Simulation summary

| Compound | Space group | Method | Spin moment of Co [μB] | Spin moment of Fe [μB] | measured |
|---|---|---|---|---|---|
| Heusler Co2FeGe | No. 225 | r²SCAN+D4 | 1.54 | 3.11 | ordered moment 2.56 μB (for Fe, 5 K, powder neutron diffraction) |